First-principles data

Compound	Space group	Case	lab value	Functional	Computed minimum direct band gap [eV]
c-boron phosphide	-	(110)-oriented surface, 6.4 Å film	BP (F-43m): smallest direct gap = 4.25 eV (film, photo- and electroreflectance)	r2SCAN+D4	1.802
1T-hafnium disulfide	P-3m1, no. 164	2D slab, 3 layers	-	GGA-PBE	2.021
zinc selenide	-	(10-10) thin film, about 10 Å thick	-	PBE0@PBE	3.348
CdI2-type tin diselenide	-	2D slab, 5 layers	bulk SnSe2 (CdI2 type (C6), P-3m1): smallest direct gap = 1.62 eV (direct transition, optical absorption)	GLLB-SC	1.424
GaAlInP3	P3m1	(11-20) surface, 5.9 Å film	-	GGA-PBE	0.686
orthorhombic magnesium orthostannate	Pbam, no. 55	(100)-oriented surface, 10.4 Å film	-	HSE	3.406
trigonal ordered Cd0.5Zn0.5Se	P3m1, no. 156	(11-20)-oriented surface, 8.3 Å film	bulk Cd0.5Zn0.5Se (alloy, F-43m): band gap = 2.1 eV (experimental value quoted from Adachi's 2009 compilation)	GLLB-SC	3.127
pyrite-type zinc diselenide	-	(110)-oriented surface, 4.4 Å film	-	HSE06@PBE	2.141
cesium iodide	-	(001) thin film, about 8 Å thick, with Rb for the outermost Cs	-	GGA-PBEsol	3.810
rutile (titanium dioxide)	-	-	smallest direct gap = 3.2 eV (rutile)	RPBE	1.979
MgZn3O4	P3m1	(11-20) surface, 4.8 Å film	MgZn3O4 (alloy, P63mc): band gap = 3.83 eV (film, optical absorption)	HSE06@PBE	3.698
rhombohedral cadmium chloride	R-3m, no. 166	2D slab, 5 layers	bulk CdCl2 (R-3m): band gap = 6.4 eV (single crystal, near-normal-incidence reflectance)	PBE+D3(BJ)	3.599